Calculated properties

Calculations on Hf₂CN in R3̄m, No. 166 (+2% biaxial strain parallel to (112̄0)) with PBE yield a mean density of states in a window of roughly ±0.2 eV centred on EF of 0.231 states/eV per atom, an average Fermi velocity of 8.794 10⁵ m/s, an E(ε) − E(0) of 16.13 meV/atom and an average of the two in-plane principal stresses (tension taken as positive) of 10.43 GPa.
Calculations on Li₂VSe₂ in P4̄m2, No. 115 (FM) with LAK yield a net magnetization of 0.6 Bohr magnetons per atom.
Calculations on β-tridymite SiO2 in P63/mmc with PBE+D3(BJ) yield a calculated lowest direct bandgap of 5.417 eV. As measured, SiO2 (P42/mnm) has an optical gap of 8.75 eV (single crystal, 290 K, optical absorption threshold).
With r²SCAN, we obtain for In₂AlAs₂Sb in P3m1, No. 156 a minimum optical phonon frequency ω_min at the Γ point (imaginary modes negative) of 34.91 cm^-1.
With PBEsol, we obtain for a 2D slab of CuSnO₂ (-0.8% in-plane uniaxial strain perpendicular to the shortest lattice vector) a mean nearest-neighbor separation of 1.997 angstrom, a vertical height h between the lowest and highest atoms of 1.533 angstrom, a shortest Cu–neighbor distance in the first coordination shell of 1.914 angstrom, a maximum distance from Cu to its first-shell neighbors of 1.932 angstrom and a resulting in-plane strain in the transverse direction of 0.386 %.
Calculations on FePtNi₆ in Pmm2, No. 25 with PBE yield an a-axis lattice constant of 4.140 angstrom, a unit-cell parameter b of 5.117 angstrom, a lattice constant c of 4.411 angstrom, a theoretical density of 10.72 g cm⁻³, a mean nearest-neighbor separation of 2.511 angstrom and a shortest Pt–neighbor distance in the first coordination shell of 2.557 angstrom.
With PBEsol, we obtain for SmCo₂Al₃ in P6/mmm, No. 191 (+0.5% biaxial strain parallel to (0001)) (remark: doubtful) a mean density of states in a window of roughly ±0.2 eV centred on EF of 2.185 states/eV per atom and a degree of spin polarisation around EF of 68.24 %.
Calculations on Al₂InGaO₆ in P3̄m1, No. 164 (+0.75% uniaxial deformation along [0001]) with LDA yield a cell volume per atom of 10 Å^3/atom.
Calculations on chalcopyrite magnesium germanium arsenide with r²SCAN+D3(BJ) yield a θD from elastic constants of 303.9 K.
With r²SCAN+rVV10, we obtain for SrCaVO₄ in I4mm, No. 107 a mean density of states in a window of roughly ±0.2 eV centred on EF of 0.268 states/eV per atom, a degree of spin polarisation around EF of 87.91 % and a maximum site-projected spin moment of 0.933 μ_B.
With HSE06@PBE, we obtain for ordered Ga₀.₅Al₁.₅O₃ in R3̄, No. 148 (+2% biaxial strain parallel to (0001)) a calculated lowest direct bandgap of 6.263 eV. Measurements on Ga0.5Al1.5O3 (alloy, R-3c) find a band gap of 7.88 eV (film, XPS energy-loss onset).
With PBE+U, we obtain for LiBa₂Fe₃O₆ in Fmmm, No. 69 a cell volume per atom of 15 Å^3/atom.
Calculations on Sn3Ge3N8 in P-6 (+3% biaxial strain in the (0001) plane) with PBE yield an a-axis lattice constant of 8.767 angstrom, a lattice constant c of 3.245 angstrom, a theoretical density of 5.274 g cm⁻³, a mean nearest-neighbor separation of 1.935 angstrom, a shortest Sn–neighbor distance in the first coordination shell of 2.033 angstrom and a maximum distance from Sn to its first-shell neighbors of 2.121 angstrom.
With HSE06@PBE, we obtain for ordered In₀.₅Ga₁.₅O₃ in R3, No. 146 (+1.2% uniaxial deformation along [0001]) a calculated lowest direct bandgap of 3.472 eV. Experimentally, In0.5Ga1.5O3 (alloy, monoclinic beta-Ga2O3 type (dominant), C2/m) has a band gap of 4.55 eV (film).
Calculations on ZrNbN₂ in P4/mmm, No. 123 (+0.5% biaxial strain parallel to (001)) with PBE yield a mean density of states in a window of roughly ±0.2 eV centred on EF of 0.463 states/eV per atom, an E(ε) − E(0) of 1.023 meV/atom and an average of the two in-plane principal stresses (tension taken as positive) of 2.981 GPa.
Calculations on ordered Si₀.₂₅Ge₀.₇₅ in P4̄m2, No. 115 with Tersoff (force field) yield a cell volume per atom of 22 Å^3/atom.